InLuSr2Te4 [P2/m, #10]
functional: DFT-r2SCAN
shear modulus (Hill average): 22.35 GPa
Young's modulus (Hill average): 55.69 GPa
Poisson's ratio (Hill average): 0.245
longitudinal speed of sound in a polycrystal: 3.382 km/s
transverse speed of sound in a polycrystal: 1.964 km/s
elastic Debye temperature: 198.5 K

InAl3PBi3 [Pmm2, #25]
functional: PET-OMAD-S (machine-learned potential)
shear modulus (Hill average): 19.94 GPa
Young's modulus (Hill average): 52.31 GPa
Poisson's ratio (Hill average): 0.311
longitudinal speed of sound in a polycrystal: 3.490 km/s
transverse speed of sound in a polycrystal: 1.827 km/s
elastic Debye temperature: 196.6 K

Al2Cs2Se3S [Pm, #6]
functional: MACE-MPA-0 (machine-learned potential)
shear modulus (Hill average): 5.42 GPa
Young's modulus (Hill average): 14.00 GPa
Poisson's ratio (Hill average): 0.291
longitudinal speed of sound in a polycrystal: 2.386 km/s
transverse speed of sound in a polycrystal: 1.296 km/s
elastic Debye temperature: 128.2 K

HfZrO4 [Pm]
functional: DFT-PBEsol
shear modulus (Hill average): 93.15 GPa
Young's modulus (Hill average): 247.4 GPa
Poisson's ratio (Hill average): 0.328
longitudinal speed of sound in a polycrystal: 6.625 km/s
transverse speed of sound in a polycrystal: 3.352 km/s

Hf3TiRh4Ge4 [Pm]
functional: PET-OMat-S (machine-learned potential)
shear modulus (Hill average): 62.63 GPa
Young's modulus (Hill average): 167.3 GPa
Poisson's ratio (Hill average): 0.335
longitudinal speed of sound in a polycrystal: 4.819 km/s
transverse speed of sound in a polycrystal: 2.399 km/s
elastic Debye temperature: 315.8 K

HgCd5Se3Te3 [P3m1, #156]
functional: Stillinger-Weber (force field)
shear modulus (Hill average): 22.57 GPa
Young's modulus (Hill average): 58.40 GPa
elastic constant C11: 78.62 GPa
elastic constant C12: 33.28 GPa
elastic constant C13: 29.51 GPa
elastic constant C33: 83.05 GPa

In3B2N5 [C2/m]
functional: PET-OMAD-S (machine-learned potential)
shear modulus (Hill average): 51.97 GPa
Young's modulus (Hill average): 138.3 GPa
Poisson's ratio (Hill average): 0.331
longitudinal speed of sound in a polycrystal: 5.782 km/s
transverse speed of sound in a polycrystal: 2.908 km/s
elastic Debye temperature: 426.6 K

cubic ZrO2
functional: DFT-r2SCAN
shear modulus (Hill average): 115.8 GPa
Young's modulus (Hill average): 302.0 GPa
elastic constant C11: 564.4 GPa
elastic constant C12: 103.5 GPa
elastic constant C44: 70.19 GPa
lab value: Young's modulus 200 GPa (cubic, ceramic, 293 K), C11 410 GPa (cubic, single crystal), C12 110 GPa (cubic, single crystal), C44 60 GPa (cubic, single crystal, Y2O3-stabilised, 4-20 wt% Y2O3); ZrO2 (monoclinic, P21/c): shear modulus 97 GPa (polycrystal, extrapolated to zero porosity)

CuPd5 [P-62m, #189]
functional: EAM (force field)
shear modulus (Hill average): 48.74 GPa
Young's modulus (Hill average): 134.3 GPa
elastic constant C11: 266.9 GPa
elastic constant C12: 166.2 GPa
elastic constant C13: 126.6 GPa
elastic constant C33: 279.1 GPa

GaAlZn2Ag2S6 [P1, #1]
functional: PET-OMAD-S+D3(BJ) (machine-learned potential)
shear modulus (Hill average): 23.80 GPa
Young's modulus (Hill average): 64.78 GPa
Poisson's ratio (Hill average): 0.361
longitudinal speed of sound in a polycrystal: 4.950 km/s
transverse speed of sound in a polycrystal: 2.309 km/s
elastic Debye temperature: 286.6 K

ordered Cs0.5K2.5P [P3m1, #156], on the lattice of RbK5P2
functional: DFT-PBEsol
shear modulus (Hill average): 6.46 GPa
Young's modulus (Hill average): 17.17 GPa
elastic constant C11: 25.89 GPa
elastic constant C12: 15.71 GPa
elastic constant C13: 7.30 GPa

SnDyO [P4/nmm, #129]
functional: MACE-MPA-0 (machine-learned potential)
remark: not the ground state
shear modulus (Hill average): 25.18 GPa
Young's modulus (Hill average): 66.73 GPa
elastic constant C11: 105.8 GPa
elastic constant C12: 40.70 GPa
elastic constant C13: 41.95 GPa
elastic constant C33: 112.8 GPa

BiInTlH [P3m1, #156]
functional: DFT (LDA)
shear modulus (Hill average): 18.24 GPa
Young's modulus (Hill average): 46.53 GPa
elastic constant C11: 74.35 GPa
elastic constant C12: 34.62 GPa
elastic constant C13: 24.10 GPa
elastic constant C33: 32.32 GPa

Rb2NaP [P63/mmc]
functional: vdW-DF3-opt2
shear modulus (Hill average): 9.59 GPa
Young's modulus (Hill average): 24.07 GPa
elastic constant C11: 32.12 GPa
elastic constant C12: 12.20 GPa
elastic constant C13: 10.05 GPa

NbW6 [C2/m]
functional: GFN1-xTB (tight binding)
shear modulus (Hill average): 142.5 GPa
Young's modulus (Hill average): 368.1 GPa
Poisson's ratio (Hill average): 0.292
longitudinal speed of sound in a polycrystal: 5.355 km/s
transverse speed of sound in a polycrystal: 2.902 km/s
elastic Debye temperature: 376.6 K

Cs5CuO2Te [P4/mmm]
functional: DFT-r2SCAN
shear modulus (Hill average): 7.21 GPa
Young's modulus (Hill average): 19.26 GPa
elastic constant C11: 34.42 GPa
elastic constant C12: 8.96 GPa
elastic constant C13: 13.92 GPa

AuCa2O2Cl [R-3m, #166]
functional: DFT-PBEsol
shear modulus (Hill average): 22.50 GPa
Young's modulus (Hill average): 60.55 GPa
elastic constant C11: 100.9 GPa
elastic constant C12: 54.19 GPa
elastic constant C13: 40.99 GPa

1T-PtS2 [P-3m1, #164]
functional: BEEF-vdW
remark: doubtful: it relaxed to a cell whose proportions differ from the given one's by over 8%
shear modulus (Hill average): 19.08 GPa
Young's modulus (Hill average): 47.59 GPa
elastic constant C11: 151.8 GPa
elastic constant C12: 42.54 GPa
elastic constant C13: 9.70 GPa

AgCa2LiP2 [P-6m2, #187]
functional: SevenNet-0 (machine-learned potential)
shear modulus (Hill average): 24.46 GPa
Young's modulus (Hill average): 64.51 GPa
elastic constant C11: 111.9 GPa
elastic constant C12: 62.31 GPa
elastic constant C13: 36.71 GPa
elastic constant C33: 68.21 GPa

Ir3Hf [Pm-3m, #221]
functional: PET-OMat-S (machine-learned potential)
shear modulus (Hill average): 156.6 GPa
Young's modulus (Hill average): 393.8 GPa
elastic constant C11: 415.0 GPa
elastic constant C12: 198.7 GPa
elastic constant C44: 200.6 GPa
Poisson's ratio (Hill average): 0.258

AlZn2Y4 [R-3m, #166]
functional: MACE-MPA-0 (machine-learned potential)
shear modulus (Hill average): 21.92 GPa
Young's modulus (Hill average): 57.52 GPa
elastic constant C11: 83.53 GPa
elastic constant C12: 45.28 GPa
elastic constant C13: 29.15 GPa
elastic constant C33: 85.35 GPa

FeO4 [I-42m]
functional: PET-OMat-S+D3(BJ) (machine-learned potential)
shear modulus (Hill average): 10.81 GPa
Young's modulus (Hill average): 22.75 GPa
elastic constant C11: 27.24 GPa
elastic constant C12: 12.61 GPa
elastic constant C13: -15.59 GPa
elastic constant C33: 58.86 GPa

AlTi3 [Pm-3n, #223]
functional: DFT-r2SCAN
shear modulus (Hill average): 57.95 GPa
Young's modulus (Hill average): 149.3 GPa
elastic constant C11: 203.8 GPa
elastic constant C12: 74.30 GPa
elastic constant C44: 53.82 GPa
Poisson's ratio (Hill average): 0.288
lab value: AlTi3 (P63/mmc): shear modulus 59 GPa, Young's modulus 145 GPa (polycrystal, 298 K, stoichiometric binary), Poisson's ratio 0.31 (polycrystal, 298 K)

C4H15B11Br6Pb [P-1]
functional: rVV10
shear modulus (Hill average): 5.87 GPa
Young's modulus (Hill average): 15.27 GPa
Poisson's ratio (Hill average): 0.301